Simulation summary

Compound & Symmetry & System & Method & Remark & Result & measured \\
\hline
Sc-Cu-Ga compound Sc$_{2}$Cu$_{2}$Ga & P4/mbm & uniaxial strain ε = +1.2% along [110] & r²SCAN & - & tension-positive uniaxial stress 1.298 GPa & - \\
barium silicide BaSi$_{2}$ & P4$_{3}$32 & biaxially strained by -1.2% in the (001) plane & HSE06 & - & calculated minimum direct band gap 0.366 eV; strain energy 2.473 meV atom⁻¹; average in-plane stress (tensile positive) -1.288 GPa & BaSi2 (Pnma): smallest direct gap = 1.39 eV (film, 500 nm, 295 K, direct absorption edge from photocurrent spectrum) \\
BiNiO3 & R-3c & - & WC & - & volume 11 Å³/atom & - \\
Sr$_{3}$AsClBr$_{2}$ & P4/mmm & +1% biaxial strain parallel to (001), zero out-of-plane strain & r²SCAN & - & orientationally averaged effective hole mass (harmonic average) 0.427 m_e; strain energy 1.627 meV atom⁻¹; average in-plane stress (tensile positive) 0.866 GPa & - \\
Rb$_{3}$TaSeTe$_{3}$ & Cmc2$_{1}$ & Cm ordering, 40% unlike pairs & r²SCAN & - & formation energy -1.1 eV per atom & - \\
U-Rh-In compound URhIn & P-62m & biaxially strained by +1% in the (0001) plane & HSE06 & - & calculated energy band gap 0.0 eV & - \\
Ag$_{2}$HfSO$_{6}$ & Fm-3m & 10 GPa & HSE06 & - & lattice parameter a 7.355 Å; D$_{calc}$ 8.717 g/cc; avg. NN distance r$_{NN}$ 1.873 Å; minimum first-shell coordination distance d$_{min}$ of Hf 2.038 Å; distance from Hf to its farthest first-shell neighbor 2.038 Å; volumetric change -3.985 % & - \\
zinc telluride ZnTe & P6$_{4}$22 & biaxially strained by -2% in the (10-10) plane & HSE06 & - & electron band mass 0.09 m_e & unstrained ZnTe (phase not stated): electron mass = 0.122 m_e (3.5 K, cyclotron resonance) \\
AgPS$_{3}$ & Immm & - & r²SCAN & - & formation energy -0.1 eV per atom & - \\
C12H8AuN5O3 & C2 & - & PET-OMat-S+D3(BJ) (machine-learned potential) & - & volume 11 Å³/atom & - \\
cadmium lead oxide CdPbO$_{3}$ & R-3 & - & SevenNet-0 (machine-learned potential) & - & C$_{44}$ 26.52 GPa; Poisson's ratio from the Hill-averaged bulk and shear moduli 0.357; polycrystalline longitudinal sound velocity 4.289 km/s; aggregate shear-wave velocity V$_{S}$ 2.020 km/s; Debye temperature from elastic constants 276.1 K & - \\
Pb-Pd-Bi compound PbPd$_{6}$Bi & Amm2 & - & HSE06 & - & calculated energy band gap 0.0 eV & - \\
HfTi2C2 & P63/mmc & - & PBEsol & - & volume 13 Å³/atom & - \\
calcium zirconium titanium nitride Ca$_{2}$ZrTiN$_{4}$ & P4mm & - & PET-MAD-S 1.6 (machine-learned potential) & - & formation energy -1.6 eV per atom & - \\
silver gold antimonide AgAu$_{2}$Sb & P4/mmm & at the lattice parameters of InAu$_{2}$Sb & r2SCAN-L & doubtful & mean density of states in a window of roughly ±0.2 eV centred on E$_{F}$ 0.361 states/eV per atom; average electron speed at the Fermi level 10.55 10⁵ m/s & - \\
AgBGeO$_{4}$ & I-4 & - & PBEsol & doubtful & orientationally averaged effective hole mass (harmonic average) 2.985 m_e & - \\